Calculated properties

1. LiScNi2O4 in P4/nmm, no. 129: PBE+U a 7.446 Å, c 3.128 Å
2. AlSc2N3 in Immm, at 6 GPa: MACE-MPA-0 (machine-learned potential) V/N 10.2 Å3/atom
3. Al4P3As in Amm2, no. 38, ε_[010] = +1.2%, uniaxial: PET-OMAD-S+D3(BJ) (machine-learned potential) E(ε) − E(0) 0.907 meV atom⁻¹, applied uniaxial stress (σ > 0 for tension) 1.235 GPa
4. nickel gallium oxide in R3m, no. 160, ε_[0001] = +1.5%, uniaxial: PET-OMat-S (machine-learned potential) V/N 10.7 Å3/atom
5. Re2Se3Te in P3m1, no. 156: rSCAN DOS within ~0.2 eV of EF 0.608 states/eV per atom, degree of spin polarisation around EF 37.16 %, largest single-site spin moment (m_max) 0.902 μB
6. FeNi3AgAl3 in P4mm, no. 99: PET-OMat-S (machine-learned potential) elastic stiffness c44 100.1 GPa, Poisson's ratio (Voigt–Reuss–Hill average) 0.317, polycrystalline longitudinal elastic wave velocity vl 5.757 km/s, shear sound speed (polycrystalline) 2.982 km/s, elastic Debye temperature θD 428.6 K
7. GaAlN2 in P3m1, no. 156: LDA V/N 10.9 Å3/atom
8. Li3AsO4 in Pmn21, +2.4% uniaxial strain along [001]: optB88-vdW average electron effective mass 0.62 m0
9. TiWO5 in I4mm, no. 107: PBEsol (remark: doubtful: it includes the strain energy of another functional's geometry) ΔEf -2.40 eV per atom
10. chromous fluoride in P42/mnm, no. 136: PBE (remark: not the ground state) a 4.666 Å, c 3.541 Å, ρ 3.876 g/cc, average distance from each atom to its closest neighbor 1.979 Å [observed: CrF2 (monoclinic, P21/c): density 3.79 g/cm³]
11. Heusler MnCo2Ga in Fm-3m, no. 225: PBEsol total magnetic moment per atom 1.02 μB/atom [observed: saturation moment per atom 1.01 μB (cubic Heusler)]
12. gallium monophosphide in R-3m, no. 166, +2% (11-20) biaxial strain, out-of-plane dimension fixed: PBEsol average distance from each atom to its closest neighbor 2.312 Å, minimum distance from P to its nearest neighbors 2.230 Å, distance from P to its farthest first-shell neighbor 2.410 Å
13. double perovskite Ba2CoWO6: PET-OMat-S (machine-learned potential) V/N 13.9 Å3/atom [observed: volume 13.33 Å³/atom (diffraction)]
14. Mg3ZnO4 in Pm-3m: PBE+D3(BJ) V/N 9.5 Å3/atom
15. Ge5Sn3 in P3m1: PBEsol ρ 5.510 g/cc, average distance from each atom to its closest neighbor 2.576 Å, a 4.237 Å, c 13.94 Å, mean bond length between the Sn site and its 4 nearest neighbours 2.623 Å
16. HfZr3O8 in Cmmm, no. 65: GW (G₀W₀@PBE) theoretical energy gap 4.82 eV
17. Pd2Au2In3Sn in Amm2, +1.2% uniaxial strain along [001]: PBEsol (remark: doubtful) E(ε) − E(0) 0.723 meV atom⁻¹
18. anatase titanium(IV) oxide, under an applied pressure of 3 GPa: PBEsol V/N 11.2 Å3/atom [observed: TiO2 (I41/amd) at ambient pressure: volume 11.36 Å³/atom (diffraction)]
19. In2SeS, two-dimensional crystal: PBE+D3(BJ) (remark: doubtful) E_vac − E_VBM 6.12 eV
20. WMo5 in P2/m, -1.5% uniaxial strain along [100]: PBEsol V/N 15.3 Å3/atom
21. Ga2AlN3 in P3m1, no. 156, ε_[0001] = +2.4%, uniaxial: PBE0@PBE theoretical minimum direct energy gap 4.065 eV [observed: Ga2AlN3 (alloy, P63mc): band gap 4.09 eV (film, photoluminescence peak)]
22. CuSiSb2 in P4/mmm: PBEsol (remark: without LO-TO splitting) maximum zone-center phonon frequency (no LO-TO splitting) 151 cm^-1
23. 15R-zinc monosulfide, under an applied pressure of 12 GPa: PBEsol a 3.635 Å, c 44.73 Å, ρ 4.741 g/cc, average distance from each atom to its closest neighbor 2.228 Å, minimum distance from Zn to its nearest neighbors 2.227 Å, distance from Zn to its farthest first-shell neighbor 2.232 Å [observed: ZnS (15R, R3m) at ambient pressure: a = 3.82, c = 46.8 Å (hexagonal axes); ZnS (phase not stated) at ambient pressure: density 4100 kg/m³ (Ag-activated scintillator)]
24. CdMnCl4, two-dimensional crystal, uniaxial strain εyy = +2%, y in-plane and ⊥ shortest lattice vector: PBE+U average electron effective mass 0.47 m0